[HSEsol] cubic perovskite lead hafnate: calculated minimum direct band gap = 3.420 eV [experiment: PbHfO3 (perovskite, Pbam): band gap = 3.4 eV (optical measurement)]
[LDA] monoclinic ordered Sn0.1Si0.4Ge0.5 (space group Cm, monoclinic): calculated minimum direct band gap = 0.637 eV
[HSE06] hexagonal WMoS2Te2 (space group P-6m2, hexagonal), pressure: 2 GPa (remark: doubtful: the step to a band edge, which was taken from another method's bands, may not hold here): calculated minimum direct band gap = 0.664 eV
[HSE06@PBE] germanium monoxide (GeO), isolated sheet: calculated minimum direct band gap = 3.837 eV
[HSEsol] orthorhombic STO (SrTiO3) (space group Amm2, orthorhombic), pressure: 4.5 GPa: calculated minimum direct band gap = 3.615 eV [experiment: SrTiO3 (cubic perovskite, Pm-3m) at ambient pressure: smallest direct gap = 3.75 eV]
[PBEsol] K2TiF6 (space group P-3m1), +4.5% shear strain between [11-20] and [1-100]: calculated minimum direct band gap = 5.003 eV
[rev-vdW-DF2] orthorhombic SnGeSeTe (space group Pmc21, orthorhombic), (100) in-plane biaxial strain of +2%: calculated minimum direct band gap = 0.443 eV
[GLLB-SC] tetragonal germania, relaxed from the rutile structure: calculated minimum direct band gap = 3.443 eV [experiment: band gap = 4.68 eV (rutile, 10 K, optical absorption)]
[WC] SrHfO3 (space group R3m), at 20 GPa: calculated minimum direct band gap = 4.118 eV [experiment: SrHfO3 (Pnma): band gap = 6.1 eV (film, spectroscopic ellipsometry)]
[GW (G0W0 from PBEsol)] trigonal ordered Sc0.5Al0.5N (space group P3m1, trigonal), pressure: 16 GPa: calculated minimum direct band gap = 3.202 eV
[PBEsol] LiGaMo2O8 (space group P-1), -3.6% biaxial strain in the (010) plane: calculated minimum direct band gap = 3.020 eV
[PBEsol] rutile zinc fluoride: calculated minimum direct band gap = 3.454 eV [experiment: band gap = 7.0 eV]
[r2SCAN0] orthorhombic Sc2InAlN4 (space group Cmmm, orthorhombic): calculated minimum direct band gap = 3.113 eV
[PBE] monoclinic Sr2HfZrN4 (space group C2/m, monoclinic): calculated minimum direct band gap = 0.755 eV
[GW (G0W0 from PBE)] trigonal ordered InSe0.75S0.25 (space group P3m1, trigonal): calculated minimum direct band gap = 1.134 eV
[PBE] ordered InSe0.5S0.5, isolated sheet, both in-plane lattice constants changed by -1.5%: calculated minimum direct band gap = 1.828 eV
[PBE] rhombohedral Al6ScInN8 (space group R-3m, rhombohedral), +2% biaxial strain in (0001), no Poisson relaxation: calculated minimum direct band gap = 2.292 eV
[GLLB-SC] trigonal InAl5Sb6 (space group P31m, trigonal), (10-10) in-plane biaxial strain of -2.4%: calculated minimum direct band gap = 1.253 eV
[PBE] HfSnO4 (space group P-4m2): calculated minimum direct band gap = 2.113 eV
[PBE+D3(BJ)-ATM] trigonal ordered WSe0.5Te1.5 (space group P3m1, trigonal), pressure: 2 GPa: calculated minimum direct band gap = 1.010 eV
[AM05+U] orthorhombic BaSrHfTiO6 (space group Pmmm, orthorhombic): calculated minimum direct band gap = 2.662 eV
[HSEsol] trigonal ordered In0.5Sc0.5N (space group P3m1, trigonal), constrained to the InAlN2 lattice: calculated minimum direct band gap = 2.958 eV
[PBE] beta-lithium sulfate, uniaxially strained by -3% along [010], zero transverse strain: calculated minimum direct band gap = 6.268 eV
[HSE06] tetragonal Sr3HfTi2O9 (space group P4/mmm, tetragonal): calculated minimum direct band gap = 3.537 eV
[PBE] orthorhombic SZO (SrZrO3) (space group Imma, orthorhombic): calculated minimum direct band gap = 3.676 eV
[GW (G0W0 from PBE)] InAlPSb (space group Pmm2), +2.4% uniaxial strain along [001], other dimensions held: calculated minimum direct band gap = 0.540 eV
[r2SCAN] ordered In0.5Ga0.5S, isolated sheet: calculated minimum direct band gap = 2.436 eV
[PBE+D3(BJ)] orthorhombic antimony sulfide (Sb2S3) (space group Pnma, orthorhombic), -0.75% uniaxial deformation along [010]: calculated minimum direct band gap = 1.200 eV [experiment: unstrained Sb2S3 (Pnma): smallest direct gap = 1.72 eV (single crystal, direct, optical absorption)]
[HSE06] tetragonal K2HgTiTe4 (space group I-42m, tetragonal), -4.5% biaxial strain in (001), no Poisson relaxation: calculated minimum direct band gap = 2.016 eV
[HSE03] GaN (space group P-6m2): calculated minimum direct band gap = 2.490 eV [experiment: GaN (2H, P63mc): band gap = 3.39 eV (direct)]
[HSE03] hexagonal ScAl3C3 (space group P63/mmc, hexagonal), -1% uniaxial deformation along [0001] (remark: doubtful: the step to a band edge, which was taken from another method's bands, may not hold here): calculated minimum direct band gap = 2.171 eV
[rev-vdW-DF2] Ca4P2O (space group I4/mmm), +0.75% biaxial strain in the (110) plane: calculated minimum direct band gap = 1.490 eV